Simulation summary

Task: estimate the DFT-PBE result for the O3-NaCoO₂ (112̄0) surface in R3̄m (10.1 Å film).
Answer: valence band maximum below the vacuum level 3.35 eV

Q: What does DFT-PBEsol give for the NaCl (001) surface (5.6 Å film)?
A: The valence band maximum below the vacuum level is 6.83 eV.
Experimentally, NaCl (Fm-3m) has an ionisation energy of 9 eV.

Task: estimate the DFT-PBEsol result for the K2NiF4-type Ba₂PbO₄ (001) surface (6.6 Å film).
Answer: valence band maximum below the vacuum level 3.78 eV

Q: What does DFT (r2SCAN) give for the α-PbO2-type SnO₂ (001) surface in Pbcn (13.1 Å film)?
A: The valence band maximum below the vacuum level is 7.54 eV.
Measurements on SnO2 (P42/mnm) find an ionisation energy of 8.6 eV.

Q: What does PBE+D3 give for the monoclinic Cd₃HgS₂Se₂ (010) surface in Cm (4.3 Å film)?
A: The valence band maximum below the vacuum level is 5.96 eV.

Task: estimate the r2SCAN+D3(BJ) result for an isolated sheet of monoclinic WMoS₃Se in Cm (2 layers) (remark: doubtful).
Answer: valence band maximum below the vacuum level 5.82 eV

Q: What does HSE03 give for the orthorhombic GaAl₂AsSb₂ (100) surface in Imm2 (6.4 Å film)?
A: The valence band maximum below the vacuum level is 5.29 eV.

Task: estimate the PBE+D3(BJ) result for an isolated sheet of tetradymite-type Bi₂Se₂Te (1 layer).
Answer: valence band maximum below the vacuum level 5.88 eV

Task: estimate the DFT (LDA) result for the β-Si₃N₄ (0001) surface in P6₃/m (7.3 Å film).
Answer: valence band maximum below the vacuum level 6.07 eV

Q: What does DFT-PBE give for the rhombohedral Cs₂PtCl₃I₃ (112̄0) surface in R3m (8.0 Å film)?
A: The valence band maximum below the vacuum level is 6.00 eV.

Q: What does r2SCAN+D3(BJ) give for a sheet of CdGeI6 in P312 (3 layers)?
A: The valence band maximum below the vacuum level is 6.26 eV.

Task: estimate the DFT-PBE result for the tetragonal SrC₂ (110) surface in I4/mmm (8.7 Å film).
Answer: valence band maximum below the vacuum level 4.59 eV

Task: estimate the DFT-PBE result for the rhombohedral HgSnN₂ (112̄0) surface in R3m (3.6 Å film).
Answer: valence band maximum below the vacuum level 5.28 eV

Q: What does HSE06@PBE give for the CuPt-ordered In₀.₅Ga₀.₅P (112̄0) surface in R3m (4.0 Å film)?
A: The valence band maximum below the vacuum level is 5.93 eV.

Task: estimate the SCAN result for an isolated sheet of Bi₂SbAsSe₃Te₃ (remark: doubtful).
Answer: valence band maximum below the vacuum level 5.63 eV

Task: estimate the PBE+D3(BJ) result for a sheet of WSSe in P-3m1 (4 layers).
Answer: valence band maximum below the vacuum level 4.44 eV

Q: What does DFT-PBEsol give for the (11-20) surface of InGa3AlP5 in R3m (3.9 Å film)?
A: The valence band maximum below the vacuum level is 5.64 eV.

Task: estimate the PBE+D3(BJ) result for a sheet of MnBi2Se2Te2 in R-3m (1 layer).
Answer: valence band maximum below the vacuum level 5.01 eV

Task: estimate the DFT (LDA) result for the GaP (110) surface (9.7 Å film).
Answer: valence band maximum below the vacuum level 5.42 eV
Experiment gives the (110) surface of GaP (F-43m) an ionisation energy of 6.01 eV ((110) face).

Q: What does DFT-PBEsol give for the tetragonal ordered Cd₀.₂Zn₀.₈Te (100) surface in I4̄m2 (8.9 Å film)?
A: The valence band maximum below the vacuum level is 5.24 eV.

Q: What does DFT (LDA) give for an isolated sheet of rhombohedral InSbSeTe₂ in R3m (2 layers) (remark: doubtful)?
A: The valence band maximum below the vacuum level is 4.74 eV.

Q: What does DFT-PBEsol give for the monoclinic ordered In₀.₆Ga₀.₄As (112̄0) surface in Cm (6.3 Å film)?
A: The valence band maximum below the vacuum level is 4.97 eV.

Task: estimate the PBE+D3(BJ) result for an isolated sheet of monoclinic Ge₅SiP₆ in Cm (1 layer).
Answer: valence band maximum below the vacuum level 5.65 eV

Task: estimate the PBE+D3(BJ) result for a sheet of BiSbSeTe2 in C2/m (2 layers).
Answer: valence band maximum below the vacuum level 4.89 eV

Q: What does r2SCAN+rVV10 give for the tetragonal ordered Ge₀.₅Si₀.₅O₂ (110) surface in I4₁md (8.6 Å film)?
A: The valence band maximum below the vacuum level is 8.88 eV.

Task: estimate the HSE03 result for a sheet of HfZrSe4 in P21/m (1 layer).
Answer: valence band maximum below the vacuum level 5.89 eV

Q: What does DFT-PBE give for the rhombohedral KYS₂ (112̄0) surface in R3̄m (4.1 Å film)?
A: The valence band maximum below the vacuum level is 5.34 eV.

Q: What does HSE06+D4 give for the trigonal ordered Mg₀.₅Zn₀.₅Se (112̄0) surface in P3m1 (8.3 Å film)?
A: The valence band maximum below the vacuum level is 6.69 eV.

Q: What does DFT (LDA) give for the α-cristobalite SiO₂ (100) surface (5.0 Å film)?
A: The valence band maximum below the vacuum level is 8.60 eV.
When SiO2 (amorphous) is measured, the ionisation energy is 9.4 eV.

Q: What does WC give for the quartz-type GeO₂ (0001) surface (9.6 Å film)?
A: The valence band maximum below the vacuum level is 8.15 eV.

Task: estimate the HSE06@PBE result for the (11-20) surface of CsAsF6 in R-3 (3.7 Å film).
Answer: valence band maximum below the vacuum level 10.83 eV

Task: estimate the DFT-PBE result for a sheet of SnSSe (remark: doubtful).
Answer: valence band maximum below the vacuum level 6.08 eV